Simulation summary

crystal	symmetry	case	method	result	measured
alpha-CuI2O6	-	-	harmonic phonons (r²SCAN+U+rVV10, with PBEsol+U's Born charges)	lowest optical phonon at Γ (negative if imaginary) by r2SCAN+U 72 cm⁻¹; highest phonon at Γ without the LO shift by r2SCAN+U 803 cm⁻¹; lowest phonon among the waves that double the cell (negative if imaginary) by r2SCAN+U 41 cm⁻¹; top of the phonon spectrum by r2SCAN+U 809 cm⁻¹; mean phonon frequency by r2SCAN+U 341 cm⁻¹; ratio of the lowest phonon gap's upper edge to its lower (1 if there is no gap) by r2SCAN+U 1.08	-
orthorhombic HO5PbVZn	Pnma	-	r²SCAN+U, harmonic	lowest optical phonon at Γ (negative if imaginary) by r2SCAN+U -33 cm⁻¹; highest phonon at Γ without the LO shift by r2SCAN+U 3407 cm⁻¹; lowest phonon among the waves that double the cell (negative if imaginary) by r2SCAN+U 20 cm⁻¹; most imaginary phonon (negative, or 0 if there is none) by r2SCAN+U -33 cm⁻¹; top of the phonon spectrum by r2SCAN+U 3429 cm⁻¹	-
rhombohedral CuGdO2	R-3m	-	harmonic phonons (r²SCAN+U, with PBEsol's Born charges)	lowest optical phonon at Γ (negative if imaginary) by r2SCAN+U 112 cm⁻¹; highest phonon at Γ without the LO shift by r2SCAN+U 659 cm⁻¹; lowest phonon among the waves that double the cell (negative if imaginary) by r2SCAN+U 26 cm⁻¹; most imaginary phonon (negative, or 0 if there is none) by r2SCAN+U 0 cm⁻¹; top of the phonon spectrum by r2SCAN+U 718 cm⁻¹; mean phonon frequency by r2SCAN+U 283 cm⁻¹	-
rhombohedral Ni4O8Sr	R-3m	-	harmonic phonons (r²SCAN+U, with PBEsol+U's Born charges)	lowest optical phonon at Γ (negative if imaginary) by r2SCAN+U 93 cm⁻¹; mean phonon frequency by r2SCAN+U 417 cm⁻¹; zero-point energy by r2SCAN+U 77.6 meV per atom; top of the phonon spectrum by r2SCAN+U 672 cm⁻¹; harmonic heat capacity per volume at 298 K by r2SCAN+U 2.284 MJ/(m³·K)	-
orthorhombic NiO4Se	Cmcm	-	harmonic phonons (r²SCAN+U, with PBEsol+U's Born charges)	lowest optical phonon at Γ (negative if imaginary) by r2SCAN+U 129 cm⁻¹; highest phonon at Γ without the LO shift by r2SCAN+U 939 cm⁻¹; lowest phonon among the waves that double the cell (negative if imaginary) by r2SCAN+U 88 cm⁻¹; most imaginary phonon (negative, or 0 if there is none) by r2SCAN+U 0 cm⁻¹; top of the phonon spectrum by r2SCAN+U 950 cm⁻¹; mean phonon frequency by r2SCAN+U 406 cm⁻¹	-
monoclinic Mn4O8Pb	C2/m	-	r²SCAN+U, harmonic	lowest optical phonon at Γ (negative if imaginary) by r2SCAN+U -180 cm⁻¹; highest phonon at Γ without the LO shift by r2SCAN+U 649 cm⁻¹; lowest phonon among the waves that double the cell (negative if imaginary) by r2SCAN+U -107 cm⁻¹; most imaginary phonon (negative, or 0 if there is none) by r2SCAN+U -180 cm⁻¹; top of the phonon spectrum by r2SCAN+U 649 cm⁻¹	-
Ruddlesden–Popper O7Sr3V2	-	-	harmonic phonons (r²SCAN+U, with PBEsol+U's Born charges)	lowest optical phonon at Γ (negative if imaginary) by r2SCAN+U 84 cm⁻¹; highest phonon at Γ without the LO shift by r2SCAN+U 714 cm⁻¹; lowest phonon among the waves that double the cell (negative if imaginary) by r2SCAN+U -600 cm⁻¹; most imaginary phonon (negative, or 0 if there is none) by r2SCAN+U -600 cm⁻¹; top of the phonon spectrum by r2SCAN+U 789 cm⁻¹	-
LiTiVO4	Imma	-	harmonic phonons (r²SCAN+U, with PBEsol+U's Born charges)	lowest optical phonon at Γ (negative if imaginary) by r2SCAN+U 72 cm⁻¹; highest phonon at Γ without the LO shift by r2SCAN+U 641 cm⁻¹; lowest phonon among the waves that double the cell (negative if imaginary) by r2SCAN+U -119 cm⁻¹; most imaginary phonon (negative, or 0 if there is none) by r2SCAN+U -119 cm⁻¹; top of the phonon spectrum by r2SCAN+U 696 cm⁻¹	-
monoclinic AsCu2O7V	Cm	-	harmonic phonons (r²SCAN+U, with PBEsol+U's Born charges)	lowest optical phonon at Γ (negative if imaginary) by r2SCAN+U 38 cm⁻¹; mean phonon frequency by r2SCAN+U 385 cm⁻¹; zero-point energy by r2SCAN+U 71.5 meV per atom; top of the phonon spectrum by r2SCAN+U 1020 cm⁻¹; harmonic heat capacity per volume at 298 K by r2SCAN+U 2.463 MJ/(m³·K)	-
tetragonal F8NaSr2U	I4/mmm	-	harmonic phonons (r²SCAN+U, with PBEsol+U's Born charges)	lowest optical phonon at Γ (negative if imaginary) by r2SCAN+U 88 cm⁻¹; mean phonon frequency by r2SCAN+U 213 cm⁻¹; zero-point energy by r2SCAN+U 39.5 meV per atom; top of the phonon spectrum by r2SCAN+U 425 cm⁻¹; root-mean-square displacement of F along one axis at 0 K by r2SCAN+U 0.0644 Å; mean force constant of F by r2SCAN+U 76 N/m	-
double perovskite Ba2MnO6W	-	-	harmonic phonons (r²SCAN+U, with PBEsol+U's Born charges)	lowest optical phonon at Γ (negative if imaginary) by r2SCAN+U 88 cm⁻¹; highest phonon at Γ without the LO shift by r2SCAN+U 815 cm⁻¹; lowest phonon among the waves that double the cell (negative if imaginary) by r2SCAN+U 74 cm⁻¹; most imaginary phonon (negative, or 0 if there is none) by r2SCAN+U 0 cm⁻¹; top of the phonon spectrum by r2SCAN+U 815 cm⁻¹; mean phonon frequency by r2SCAN+U 293 cm⁻¹	highest zone-centre phonon 810 cm⁻¹ (powder, Raman)
tetragonal GeNiO4Zn	P4122	-	harmonic phonons (r²SCAN+U, with PBEsol+U's Born charges)	lowest optical phonon at Γ (negative if imaginary) by r2SCAN+U 126 cm⁻¹; highest phonon at Γ without the LO shift by r2SCAN+U 727 cm⁻¹; lowest phonon among the waves that double the cell (negative if imaginary) by r2SCAN+U 79 cm⁻¹; most imaginary phonon (negative, or 0 if there is none) by r2SCAN+U 0 cm⁻¹; top of the phonon spectrum by r2SCAN+U 727 cm⁻¹; mean phonon frequency by r2SCAN+U 385 cm⁻¹	-
rhombohedral B2CrO6Y	R-3	-	harmonic phonons (r²SCAN+U, with PBEsol+U's Born charges)	lowest optical phonon at Γ (negative if imaginary) by r2SCAN+U 144 cm⁻¹; highest phonon at Γ without the LO shift by r2SCAN+U 1253 cm⁻¹; lowest phonon among the waves that double the cell (negative if imaginary) by r2SCAN+U 81 cm⁻¹; most imaginary phonon (negative, or 0 if there is none) by r2SCAN+U 0 cm⁻¹; top of the phonon spectrum by r2SCAN+U 1366 cm⁻¹; mean phonon frequency by r2SCAN+U 539 cm⁻¹	-
BaCr2O7	C2/c	-	r²SCAN+U, harmonic	lowest optical phonon at Γ (negative if imaginary) by r2SCAN+U 21 cm⁻¹; highest phonon at Γ without the LO shift by r2SCAN+U 1048 cm⁻¹; lowest phonon among the waves that double the cell (negative if imaginary) by r2SCAN+U -19 cm⁻¹; most imaginary phonon (negative, or 0 if there is none) by r2SCAN+U -19 cm⁻¹; top of the phonon spectrum by r2SCAN+U 1061 cm⁻¹	-
double perovskite Ba2MnMoO6	Fm-3m	-	harmonic phonons (r²SCAN+U, with PBEsol+U's Born charges)	lowest optical phonon at Γ (negative if imaginary) by r2SCAN+U 89 cm⁻¹; highest phonon at Γ without the LO shift by r2SCAN+U 775 cm⁻¹; lowest phonon among the waves that double the cell (negative if imaginary) by r2SCAN+U 79 cm⁻¹; most imaginary phonon (negative, or 0 if there is none) by r2SCAN+U 0 cm⁻¹; top of the phonon spectrum by r2SCAN+U 775 cm⁻¹; mean phonon frequency by r2SCAN+U 289 cm⁻¹	-
tetragonal Mg3MnO4	I4/mmm	-	harmonic phonons (r²SCAN+U, with PBEsol+U's Born charges)	lowest optical phonon at Γ (negative if imaginary) by r2SCAN+U 225 cm⁻¹; mean phonon frequency by r2SCAN+U 358 cm⁻¹; zero-point energy by r2SCAN+U 66.7 meV per atom; top of the phonon spectrum by r2SCAN+U 661 cm⁻¹; harmonic heat capacity per volume at 298 K by r2SCAN+U 3.276 MJ/(m³·K)	-
Sr7Mn7O20	P2/m	-	harmonic phonons (r²SCAN+U, with PBEsol+U's Born charges)	lowest optical phonon at Γ (negative if imaginary) by r2SCAN+U 98 cm⁻¹; mean phonon frequency by r2SCAN+U 323 cm⁻¹; zero-point energy by r2SCAN+U 60.0 meV per atom; top of the phonon spectrum by r2SCAN+U 768 cm⁻¹; harmonic heat capacity per volume at 298 K by r2SCAN+U 2.895 MJ/(m³·K)	-
Cu5O2(AsO4)2	P-1	-	harmonic phonons (r²SCAN+U, with PBEsol+U's Born charges)	lowest optical phonon at Γ (negative if imaginary) by r2SCAN+U 77 cm⁻¹; highest phonon at Γ without the LO shift by r2SCAN+U 836 cm⁻¹; lowest phonon among the waves that double the cell (negative if imaginary) by r2SCAN+U 47 cm⁻¹; most imaginary phonon (negative, or 0 if there is none) by r2SCAN+U 0 cm⁻¹; top of the phonon spectrum by r2SCAN+U 881 cm⁻¹; mean phonon frequency by r2SCAN+U 369 cm⁻¹	-
α-MnMoO4	C2/m	-	harmonic phonons (r²SCAN+U, with PBEsol+U's Born charges)	lowest optical phonon at Γ (negative if imaginary) by r2SCAN+U 19 cm⁻¹; highest phonon at Γ without the LO shift by r2SCAN+U 951 cm⁻¹; lowest phonon among the waves that double the cell (negative if imaginary) by r2SCAN+U -39 cm⁻¹; most imaginary phonon (negative, or 0 if there is none) by r2SCAN+U -39 cm⁻¹; top of the phonon spectrum by r2SCAN+U 986 cm⁻¹	highest zone-centre phonon 944 cm⁻¹ (powder, Raman spectroscopy)
rhombohedral C2CrLiO6	R-3	element: Li	harmonic phonons (r²SCAN+U, with PBEsol+U's Born charges)	lowest optical phonon at Γ (negative if imaginary) by r2SCAN+U 231 cm⁻¹; highest phonon at Γ without the LO shift by r2SCAN+U 1443 cm⁻¹; lowest phonon among the waves that double the cell (negative if imaginary) by r2SCAN+U 71 cm⁻¹; most imaginary phonon (negative, or 0 if there is none) by r2SCAN+U 0 cm⁻¹; top of the phonon spectrum by r2SCAN+U 1570 cm⁻¹; mean phonon frequency by r2SCAN+U 599 cm⁻¹	-
BaCuO2	P4/mmm	-	r²SCAN+U, harmonic	lowest optical phonon at Γ (negative if imaginary) by r2SCAN+U 138 cm⁻¹; highest phonon at Γ without the LO shift by r2SCAN+U 430 cm⁻¹; lowest phonon among the waves that double the cell (negative if imaginary) by r2SCAN+U 70 cm⁻¹; most imaginary phonon (negative, or 0 if there is none) by r2SCAN+U 0 cm⁻¹; top of the phonon spectrum by r2SCAN+U 521 cm⁻¹; mean phonon frequency by r2SCAN+U 235 cm⁻¹	-
monoclinic La2MgNiO6	C2/m	-	r²SCAN+U, harmonic	lowest optical phonon at Γ (negative if imaginary) by r2SCAN+U 54 cm⁻¹; highest phonon at Γ without the LO shift by r2SCAN+U 703 cm⁻¹; lowest phonon among the waves that double the cell (negative if imaginary) by r2SCAN+U 23 cm⁻¹; most imaginary phonon (negative, or 0 if there is none) by r2SCAN+U 0 cm⁻¹; top of the phonon spectrum by r2SCAN+U 712 cm⁻¹; mean phonon frequency by r2SCAN+U 346 cm⁻¹	-
monoclinic Cu2MgO8P2	P21/c	-	harmonic phonons (r²SCAN+U, with PBEsol+U's Born charges)	lowest optical phonon at Γ (negative if imaginary) by r2SCAN+U 71 cm⁻¹; highest phonon at Γ without the LO shift by r2SCAN+U 1129 cm⁻¹; lowest phonon among the waves that double the cell (negative if imaginary) by r2SCAN+U 45 cm⁻¹; most imaginary phonon (negative, or 0 if there is none) by r2SCAN+U 0 cm⁻¹; top of the phonon spectrum by r2SCAN+U 1191 cm⁻¹; mean phonon frequency by r2SCAN+U 472 cm⁻¹	-
fresnoite-type O8Rb2V3	-	-	harmonic phonons (r²SCAN+U, with PBEsol+U's Born charges)	lowest optical phonon at Γ (negative if imaginary) by r2SCAN+U 35 cm⁻¹; mean phonon frequency by r2SCAN+U 361 cm⁻¹; zero-point energy by r2SCAN+U 67.2 meV per atom; top of the phonon spectrum by r2SCAN+U 1051 cm⁻¹; root-mean-square displacement of O along one axis at 0 K by r2SCAN+U 0.0691 Å; mean force constant of O by r2SCAN+U 252 N/m	-